{"compound": "NiClI", "space_group": "R3m", "system": "sheet, 1 layer", "method": "PET-OMat-S+D3(BJ) (machine-learned potential)", "cleavage energy [J/m2]": 0.33}
{"compound": "SnSSe", "space_group": "No. 8", "system": "sheet, 2 layers", "method": "HSE06@PBE", "remark": "doubtful", "ionization potential (IP) [eV]": 6.51}
{"compound": "NbTaTe₈", "space_group": "No. 89", "method": "DFT-PBE", "remark": "doubtful: the cell and its end members may not have kept one structure", "ΔH_mix relative to NbTe₄ (P4/mcc) and TaTe₄ (P4/mcc) [meV/atom]": -0.838}
{"compound": "Ga₅BAs₆", "space_group": "No. 156", "system": "germanium dopant on a boron site (Ge_B), 1 in 4", "method": "DFT-PBEsol", "remark": "doubtful: the moment doesn't fit the electron count, so bands are partly filled on this k-mesh", "M_tot per cell [μ_B]": 0.555, "maximum spin magnetic moment on a single atom [μ_B]": 0.054}
{"compound": "Nb₂AsP (010)", "space_group": "No. 7", "system": "4.8 Å film", "method": "DFT-PBEsol", "remark": "doubtful: it includes the strain energy of another functional's geometry", "γ_surf [J/m2]": 1.96}
{"compound": "L12 Ni₃Pt", "space_group": "No. 221", "method": "WC", "electronic DOS in a window of about ±0.2 eV centered on the Fermi energy [states/eV per atom]": 1.634, "spin polarisation in the vicinity of the Fermi level [%]": -67.23, "maximum spin magnetic moment on a single atom [μ_B]": 0.702}
{"compound": "Si₆GeC₅", "space_group": "No. 157", "system": "neutral silicon vacancy (V_Si) (site 1 of 3), 36-atom cell", "method": "DFT-PBEsol", "remark": "doubtful", "M_tot per cell [μ_B]": 0.463, "maximum spin magnetic moment on a single atom [μ_B]": 0.031}
{"compound": "ilmenite nickel titanate", "system": "neutral nickel self-interstitial (Niᵢ), 40-atom cell", "method": "DFT-PBE", "remark": "doubtful", "theoretical maximum gap around the Fermi energy [eV]": 0.648, "theoretical HOMO-LUMO energy gap ΔE_HL [eV]": 0.000}
{"compound": "Th₄As₃P", "space_group": "No. 229", "method": "DFT-r2SCAN", "V/N [Å^3/atom]": 23.9}
{"compound": "rock-salt PbSe", "space_group": "Fm-3m", "system": "S substituting for Se, 1 in 16", "method": "DFT-r2SCAN", "unit cell dimension a [Å]": 6.170, "mean distance between the dopant and its 6 nearest neighbours [Å]": 3.038, "relative change in mean atomic volume [%]": -0.589}
{"compound": "β-PbLi (110)", "space_group": "No. 221", "system": "12.6 Å film", "method": "DFT-r2SCAN", "remark": "doubtful: it includes the strain energy of another functional's geometry", "γ_surf [J/m2]": 0.48}
{"compound": "InAlO₃", "space_group": "No. 161", "method": "LAK", "remark": "doubtful: it includes the strain energy of another functional's geometry", "ΔE_f [eV/atom]": -2.60}
{"compound": "Bi3SbTe3Se3", "system": "sheet", "method": "DFT (LDA)", "ionization potential (IP) [eV]": 5.44}
{"compound": "cubic Sr2NiWO6", "space_group": "Fm-3m", "expt.": "Sr2NiWO6 (I4/m): band gap 3.3 eV (powder, UV-vis diffuse reflectance)", "method": "SCAN", "theoretical VBM–CBM gap [eV]": 2.54}
{"compound": "FeRu", "system": "(110) film, about 8 Å thick, with Ni for the outermost Ru", "method": "DFT (LDA)", "work function φ [eV]": 4.49}
{"compound": "Mo₂W (001)", "space_group": "No. 69", "system": "13.3 Å film", "method": "DFT-PBE", "electronic DOS in a window of about ±0.2 eV centered on the Fermi energy [states/eV per atom]": 0.764}